Formula & Space group & System & Functional & Remark & Work function [eV] & observed \\
\hline
Ta2CSe & Imm2 & (010) surface, 8.1 Å film & r2SCAN meta-GGA & - & 4.58 & - \\
PbBi & Fm-3m & (001) surface, 16.0 Å film & RPBE & - & 3.90 & - \\
Pd$_4$LaSrAs$_4$(010) surface & C2/m & 8.6 Å film & DFT (PBEsol) & - & 3.89 & - \\
HfSnS2Se2 & Cm & sheet, 2 layers & PBE+D3(BJ) & doubtful & 6.03 & - \\
tellurium-I(0001) surface & - & 9.9 Å film & r²SCAN+rVV10 & - & 4.49 & Te (P3121): work function 4.7 eV (contact potential) \\
LiAg & - & (110) film, about 13 Å thick, with Ti for the outermost Li & DFT (PBE) & - & 4.03 & - \\
dhcp silver(0001) surface & - & 4.7 Å film & DFT (PBEsol) & doubtful: the k-mesh, or the interpolation on it, may be too coarse & 4.54 & Ag (fcc, Fm-3m): work function 4.31 eV (thermal work function) \\
SnCuAg(001) surface & I4/mmm & 19.9 Å film & DFT (PBEsol) & - & 4.57 & - \\
bcc tantalum(110) surface & - & 11.6 Å film & BLYP & - & 4.31 & work function 4.74 eV (single crystal, (110) face, value recommended in a review of measurements) \\
Ni$_2$CoSi$_6$(100) surface & I4/mmm & 7.6 Å film & r2SCAN meta-GGA & - & 4.98 & - \\
Ta3Ti & Fm-3m & (110) surface, 9.3 Å film & optB88-vdW & - & 4.35 & - \\
PtNiSi2 & P4mm & (110) surface, 9.2 Å film & DFT (PBEsol) & - & 4.92 & - \\